Computed values

## NaGaSiO4 (space group I-4)
PBEsol results
calculated smallest direct gap: 4.355 eV

## Ca2In2S5 (space group P-3m1), +1.6% biaxial strain parallel to (0001)
r²SCAN+D3(BJ)-ATM results
calculated smallest direct gap: 1.012 eV

## Sc2InAl2N5 (space group C2/m)
HISS results
calculated smallest direct gap: 3.852 eV

## InSbGeTe4 (space group R3m), +2% biaxial strain in the (0001) plane
HSEsol+SOC results
calculated smallest direct gap: 0.414 eV

## Nb2RuNiSn2 (space group I-42d)
B1WC results
calculated smallest direct gap: 1.159 eV

## Li4SrAs2 (space group R-3m)
SCAN0 results
calculated smallest direct gap: 3.078 eV

## NaAsS2 (space group Pm)
AK13 results
calculated smallest direct gap: 0.829 eV
experiment: NaAsS2 (P21/c): band gap = 2.23 eV

## CsLiCdTe2 (space group I-4m2)
RS-DDH results
calculated smallest direct gap: 2.541 eV

## LiTaOsGe (space group F-43m)
WC results
calculated smallest direct gap: 1.589 eV

## K2PdH6 (space group Fm-3m)
sX-LDA results
calculated smallest direct gap: 3.773 eV

## CuTlTe2 (space group I-42d)
HISS results
remark: doubtful
calculated smallest direct gap: 0.472 eV

## HfZrN2O (space group I4mm)
HSE12 results
calculated smallest direct gap: 3.561 eV

## InGa3P3Sb (space group R3m), +1% (0001) biaxial strain, out-of-plane dimension fixed
r²SCANh results
calculated smallest direct gap: 0.419 eV

## Zn4SnGeO8 (space group F-43m)
HSE06 results
calculated smallest direct gap: 2.879 eV

## ε-InSe (space group P-6m2), +1.6% uniaxial strain along [0001]
LDA results
calculated smallest direct gap: 0.315 eV
experiment: unstrained InSe (P-6m2): band gap = 1.31 eV (4 K, near-band-edge photoluminescence peak)

## Zn4S3Te (space group P3m1)
HLE16 results
calculated smallest direct gap: 1.549 eV

## Cu2ZnSiS2Te2 (space group C2), -0.75% biaxial strain in the (001) plane
LDA results
calculated smallest direct gap: 0.611 eV

## Al2CN2O2 (space group P6_3/mmc)
DD-RSH-CAM results
calculated smallest direct gap: 6.657 eV

## ZnSb2Se (space group R3m)
HSE06+D3(BJ) results
calculated smallest direct gap: 0.846 eV
hole mass (harmonic mean over directions): 0.199 m_e

## AgAlSeTe (space group I212121)
r²SCANh results
calculated smallest direct gap: 2.133 eV

## CsAgCaH4 (space group I4mm)
ωB97X results
calculated smallest direct gap: 7.699 eV

## PbSnS2 (space group R-3m)
HISS results
calculated smallest direct gap: 0.392 eV

## OsRuFe2P8 (space group C2/m), +2% uniaxial strain parallel to [001]
HSE06 results
calculated smallest direct gap: 1.527 eV
energy relative to the unstrained cell: 7.879 meV/atom
uniaxial stress, positive in tension: 9.277 GPa

## Mg2SnSe4 (space group I-42m)
DD-r²SCANH results
calculated smallest direct gap: 3.298 eV

## NaAgGa2Te4 (space group I-4)
HSE06 results
calculated smallest direct gap: 1.617 eV

## Sr2TaNbF14 (space group Pm), +1.5% (001) biaxial strain, out-of-plane dimension fixed
HSE06 results
calculated smallest direct gap: 6.986 eV

## HgZnS2 (space group Pmn2_1)
DD-RSH-CAM results
calculated smallest direct gap: 1.839 eV

## LuLi5F8 (space group I-4m2)
HSE06 results
remark: doubtful: two programs disagree under PBEsol
calculated smallest direct gap: 10.11 eV

## CaSe2 (space group C2/m)
HSE06 results
calculated smallest direct gap: 0.993 eV

## zinc-blende AlP, -2.4% biaxial strain parallel to (111)
r²SCANh results
calculated smallest direct gap: 4.413 eV
experiment: unstrained AlP (zincblende, F-43m): smallest direct gap = 3.63 eV (4 K, optical)

## KGaSi (space group P-6m2)
AK13 results
calculated smallest direct gap: 1.054 eV

## AuGaS2 (space group I-42d), in the unit cell of AgGaS2
B1WC results
calculated smallest direct gap: 0.881 eV